Formula, Symmetry, System, experimental value, Theory, Remark, Result
Cs₂TeCl₄I₂, No. 139, external pressure of 4.5 GPa, -, r2SCAN, -, static permittivity 8.0
Na₂In₄ICl₅, No. 12, -, -, r2SCANh, doubtful: it includes the strain energy of another functional's geometry, energy of mixing from NaIn2I3 and NaIn2Cl3 in the Immm structure 5.662 meV/atom
ScVO₄, No. 13, -, "ScVO4 (I41/amd): optical gap = 3.49 eV (77 K, lowest band of the luminescence excitation spectrum)", r2SCAN, -, calculated smallest direct gap 2.364 eV
AgCuZnSiTe4, I-4, -, -, PET-OMAD-S (machine-learned potential), -, energy of formation -0.10 eV per atom
LaNi2B2C, I4/mmm, -, -, PBEsol, -, density of states within about 0.2 eV of the Fermi level 0.375 states/eV per atom
KRb₂TeF, No. 123, -, -, PBEsol, -, energy of formation -1.69 eV per atom
Zn₃In₂O₆, No. 160, +3% (0001) biaxial strain, -, PET-OMAD-S (machine-learned potential), -, "energy relative to the unstrained cell 17.87 meV/atom; mean in-plane stress, positive in tension 7.055 GPa"
Ba₂Bi₂O₅, No. 46, at the lattice parameters of Ba₂In₂O₅, -, vdW-DF2, -, density of states within about 0.4 eV of the Fermi level 0.138 states/eV per atom
BGa₂As₂Sb, No. 156, -, -, r2SCAN, without LO-TO splitting, top optical phonon 607 cm⁻¹
Rb2HgSnTe4, I-42m, -, -, PET-OMAD-S (machine-learned potential), -, elastic constant C44 6.16 GPa; Poisson's ratio (Hill average) 0.272; longitudinal speed of sound in a polycrystal 2.157 km/s; transverse speed of sound in a polycrystal 1.207 km/s; elastic Debye temperature 122.3 K
SrTe, No. 194, -2.4% uniaxial strain parallel to [112̄0], unstrained SrTe (Fm-3m): smallest direct gap = 3.6 eV (optical spectroscopy), rMGGAC, -, calculated band gap 2.53 eV
Mg₂RuGa₃, No. 166, -2% (0001) biaxial strain, -, r2SCAN, -, volume 15.9 Å³ per atom